DFT results

indium chromium telluride (In<sub>2</sub>CrTe<sub>4</sub>) (space group P-3m1, #164) by optB86b-vdW (remark: the magnetic order is undecided) => magnetic moment 0.54 μB/atom
Pb<sub>15</sub>Tm<sub>8</sub>MgSb<sub>8</sub>O<sub>48</sub> (space group P1, #1) by r2SCANh (remark: 4f moments left out) => magnetic moment 0.00 μB/atom
Ba<sub>3</sub>CoSb<sub>2</sub>O<sub>9</sub> (space group P6<sub>3</sub>/mmc, #194) by r2SCAN+U => magnetic moment 0.00 μB/atom [measured: saturation moment per atom 0.1293 μB (single crystal, in a saturating field, along c, 1.3 K, pulsed-field magnetization above the 32.8 T saturation field)]
La-Pd-Cu compound La<sub>3</sub>Pd<sub>2</sub>Cu<sub>9</sub> (space group Immm, #71) by DFT-r2SCAN => magnetic moment 0.00 μB/atom
Nd<sub>6</sub>Ge<sub>3</sub>Se<sub>14</sub> (space group P3, #143) by r2SCAN+rVV10 (remark: 4f moments left out) => magnetic moment 0.00 μB/atom
Cu2HgSiTeS3 (space group Cm) by DFT-r2SCAN => magnetic moment 0.00 μB/atom
magnesium manganese oxide (Mg<sub>11</sub>Mn<sub>2</sub>O<sub>13</sub>) (space group Immm, #71) by r2SCAN+U => magnetic moment 0.00 μB/atom
Ac-Ni-Al compound AcNiAl (space group P2<sub>1</sub>3, #198) by DFT-r2SCAN => magnetic moment 0.00 μB/atom
scandium zirconium nitride (Sc<sub>3</sub>Zr<sub>2</sub>N<sub>4</sub>) (space group C2/m, #12) by DFT-r2SCAN => magnetic moment 0.00 μB/atom
calcium lanthanum palladium silicide (CaLaPd<sub>4</sub>Si<sub>4</sub>) (space group P4/mmm, #123) by DFT-r2SCAN => magnetic moment 0.00 μB/atom
terbium copper antimonide (TbCuSb<sub>2</sub>) (space group P4/nmm, #129) by DFT-r2SCAN (remark: 4f moments left out) => magnetic moment 0.00 μB/atom
HfNF (space group R-3m, #166) by DFT-HSE06 => magnetic moment 0.00 μB/atom
Ni<sub>2</sub>FeSbO<sub>6</sub> (space group R3, #146) by DFT-r2SCAN => magnetic moment 0.00 μB/atom
Na<sub>2</sub>HgSiTe<sub>4</sub> (space group I-42m, #121) by r2SCAN+rVV10 => magnetic moment 0.00 μB/atom
BaIrGa3 (space group I4mm) by r2SCAN+rVV10 => magnetic moment 0.00 μB/atom
ZnBeGe<sub>2</sub>N<sub>4</sub> (space group I-4, #82) by DFT-HSE06 => magnetic moment 0.00 μB/atom
BaMg4Ge3 (space group P4/mmm) by r2SCAN+rVV10 => magnetic moment 0.00 μB/atom
geikielite (magnesium metatitanate) by DFT-PBEsol => magnetic moment 0.00 μB/atom
Y3AgN (space group Imma) by DFT-r2SCAN => magnetic moment 0.00 μB/atom
Ga2MoO6 (space group Pbcn) by r2SCAN+rVV10 => magnetic moment 0.00 μB/atom
Y<sub>2</sub>TeSe<sub>2</sub> (space group Pnma, #62) by r2SCAN+rVV10 => magnetic moment 0.00 μB/atom
calcium cadmium zinc oxide (Ca<sub>14</sub>CdZnO<sub>16</sub>) (space group P4/mmm, #123) by DFT-HSE06 => magnetic moment 0.00 μB/atom
rock salt manganese mononitride (space group Fm-3m, #225) by DFT-r2SCAN => magnetic moment 0.00 μB/atom
SmCu4P2 (space group P4_2/mnm) by DFT-r2SCAN (remark: 4f moments left out) => magnetic moment 0.00 μB/atom
potassium thiotellurite (space group Pnma, #62) by r2SCAN+rVV10 => magnetic moment 0.00 μB/atom
Pd<sub>4</sub>SiSb (space group Pnma, #62) by r2SCANh => magnetic moment 0.00 μB/atom
Ag<sub>2</sub>GaBS<sub>4</sub> (space group I-4, #82) by r2SCAN+rVV10 => magnetic moment 0.00 μB/atom
Cu5Au6In (space group P2/m) by DFT-r2SCAN => magnetic moment 0.00 μB/atom
NaCl-type strontium telluride by DFT-r2SCAN => magnetic moment 0.00 μB/atom
TaNb2O7F (space group Cmmm) by DFT-HSE06 => magnetic moment 0.00 μB/atom
BaSe<sub>2</sub>S (space group P-42<sub>1</sub>m, #113) by r2SCAN+rVV10 => magnetic moment 0.00 μB/atom
Dy-Mn-Os compound DyMnOs (space group Cmcm, #63) by DFT-r2SCAN (remark: 4f moments left out) => magnetic moment 0.00 μB/atom